AM05 predicts that tetragonal Co2CaAsP (space group I4mm) has an electronic density of states near the Fermi level (within about 0.2 eV) of 0.603 states/eV per atom, a spin polarization ratio near the Fermi energy of 23.69 % and a max. atomic spin moment ms of 0.543 μ_B.
rVV10 predicts that orthorhombic CSe2 (space group Cmce) has an average volume per atom of 27.8 Å³ per atom.
rVV10 gives orthorhombic C2H3P5O2 (space group P2_12_12_1) an E_form of -0.23 eV per atom.
rVV10 gives tetragonal CO2 (space group P4_2/mnm) (at 2 GPa) (remark: without LO-TO splitting) a top zone-centre optical mode of 2309 cm^-1. Measurements on CO2 (alpha-CO2 (cubic), Pa-3) find a highest zone-centre phonon of 2344 cm⁻¹ (film, 65 K, infrared transmission spectroscopy).
PBEsol gives orthorhombic ordered Cs2MgSn0.5Si0.5 (space group Amm2) an elastic Debye temperature θD of 118.4 K.
HSE06 predicts that trigonal BAl2P2As (space group P3m1) has an E_form of -0.38 eV per atom.
HSE06 gives monoclinic Pb2SnSTe2 (space group C2/m) (C2/m order) an average volume per atom of 31.1 Å³ per atom.
HSE06 predicts that tetragonal HgPbSTe (space group I-4m2) has a calculated band gap of 0.00 eV.
HSE06 predicts that trigonal Ru3Cu5Ni4 (space group P3m1) has a calculated band gap of 0.00 eV.
PET-OMat-S (machine-learned potential) gives orthorhombic SnSi2O6 (space group C222) (at 5 GPa) an average volume per atom of 15.5 Å³ per atom.
LDA predicts that tetragonal TiCaO3 (+2.25% shear strain between [100] and [001]) has a calculated band gap of 2.25 eV. In experiments on unstrained TiCaO3 (Pnma), the band gap is 3.24 eV (powder, diffuse reflectance).
PET-MAD-S 1.6 (machine-learned potential) gives BaPbBi2 (space group Cmcm) a shear modulus (VRH average) of 8.09 GPa, a polycrystalline Young's modulus (Hill) of 22.37 GPa, a ν_VRH of 0.382, an aggregate compressional wave velocity VP of 2.227 km s⁻¹, a S-wave velocity of the polycrystalline material of 0.973 km s⁻¹ and an elastic Debye temperature θD of 98.15 K.
BEEF-vdW gives TaMn2Ga (space group Fm-3m) a magnetic moment of 0.50 μB/atom.
HSE06 gives tetragonal GaYSiGe (space group P4/mmm) an average volume per atom of 19.0 Å³ per atom.
PBEsol+SOC predicts that MgTi3Fe4 (space group R-3m) has a magnetic moment of 0.21 μB/atom.
MACE-MPA-0+D3(BJ) (machine-learned potential) predicts that triclinic C12H10Br2ZnN2O4 (space group P-1) has a shear modulus (VRH average) of 9.02 GPa, a polycrystalline Young's modulus (Hill) of 23.96 GPa and a ν_VRH of 0.328.